Computed values

We ran PBE on GaAl2P2As [Cm, No. 8] (biaxial ε∥ = +3%, (001) plane) and found that its volume is 23 Å³/atom. When TaSbO5 [Pm, No. 6] is calculated with BLYP, the hole mass (harmonic mean over directions) is 2.173 m_e. We ran PBE+SOC on RuSi2 [Fm-3m] (on the lattice of NiSi2) and found that its calculated band gap is 0.0 eV. When ordered Na0.5Li0.5InTe [P-3m1, No. 164] is calculated with PET-OMat-S (machine-learned potential) (remark: without LO-TO splitting), the highest zone-center phonon is 203 cm-1. When fcc aluminum is calculated with r2SCAN, the elastic constant C44 is 50.10 GPa, the Poisson's ratio (Hill average) is 0.288, the longitudinal speed of sound in a polycrystal is 7.374 km/s, the transverse speed of sound in a polycrystal is 4.021 km/s and the elastic Debye temperature is 531.3 K. As measured, it has a C44 of 28.3 GPa (at room temperature, on a single crystal), a Poisson's ratio of 0.33 (cast), a longitudinal speed of sound of 6374 m/s, or 6.374 km/s (isotropic, derived from tabulated elastic moduli), a transverse speed of sound of 3040 m/s (298 K, rolled) and a Debye temperature of 428 K (fcc). We ran PBE+D3(BJ) on W3VS7Se [P3m1, No. 156] (biaxial ε∥ = -1.2%, (0001) plane) and found that its lattice constant a is 3.129 Å, its lattice constant c is 24.17 Å, its density is 7.339 g/cm³, its mean distance to the nearest neighbour is 2.394 Å, its shortest distance from S to its first shell of neighbours is 2.336 Å and its longest distance from S to its first shell of neighbours is 2.402 Å. When ordered Cd0.8Hg0.2S0.2Se0.8 [R3m, No. 160] (at a pressure of 4 GPa) is calculated with PBEsol, the volume is 26 Å³/atom. When a 2D sheet of gallium(II) sulfide (GaS) (ε_biax = -3% in plane) is calculated with HSE06@PBE, the calculated smallest direct gap is 4.181 eV. When thallium cadmium triiodide (TlCdI3) [Cmcm, No. 63] is calculated with LDA, the formation energy is -0.9 eV/atom. We ran MACE-MPA-0 (machine-learned potential) on NbZr2SnO8 [Amm2, No. 38] and found that its volume is 12 Å³/atom. We ran PET-OMat-S (machine-learned potential) on ordered Nb0.5Ta0.5Mo [Fm-3m, No. 225] (remark: without LO-TO splitting) and found that its highest zone-center phonon is 241 cm-1. We ran PBE on ordered In0.125Al0.875N [P4/mmm, No. 123] (biaxial ε∥ = +3%, (001) plane) and found that its calculated smallest direct gap is 2.945 eV. When GeSi5C5Sn [P3m1, No. 156] is calculated with r2SCAN, the density of states within about 0.4 eV of the Fermi level is 0.144 states/eV per atom. When rhombohedral germanium telluride (biaxial ε∥ = +0.8%, (11-20) plane) is calculated with LDA, the lowest optical phonon at the zone centre (negative if imaginary) is 87.02 cm⁻¹. When Al2TaNbSe8 [C2/m] is calculated with SevenNet-0 (machine-learned potential), the shear modulus (Hill average) is 25.37 GPa and the Young's modulus (Hill average) is 64.22 GPa. We ran GW (G0W0@PBE) on cubic perovskite CsHgF3 and found that its calculated band gap is 2.2 eV. When Ba2ZrTiO6 [Pmm2] (+0.5% biaxial strain in the (010) plane) is calculated with vdW-DF-cx, the electron effective mass is 0.70 m_e. When ordered Cd0.5Hg0.25Zn0.25S [P3m1, No. 156] (P3m1 atomic arrangement with 30% mixed pairs) is calculated with Stillinger-Weber (force field), the bulk modulus is 73 GPa. When SnPbS4 [P3m1, No. 156] is calculated with PBE, the calculated smallest direct gap is 0.925 eV. When Pb2CoZnO4 [P4/mmm, No. 123] is calculated with r2SCAN, the magnetic moment is 0.3 μB/atom. We ran vdW-DF on Al2Se2Te [R-3m] (on the lattice of Ga2Se2Te) and found that its density of states within about 0.2 eV of the Fermi level is 0.177 states/eV per atom. When AlCu [R-3m] (+2.4% uniaxial strain along [0001], other dimensions held) is calculated with PBEsol, the lowest optical phonon at the zone centre (negative if imaginary) is 158.8 cm⁻¹. When Mn3Ta2O8 [C2/c, No. 15] is calculated with PBE+U, the lattice constant a is 9.233 Å, the lattice constant b is 8.651 Å, the lattice constant c is 9.688 Å and the β of the conventional cell is 114.4 °. We ran vdW-DF-cx on AuAg9InGe [Pm] and found that its volume is 18 Å³/atom.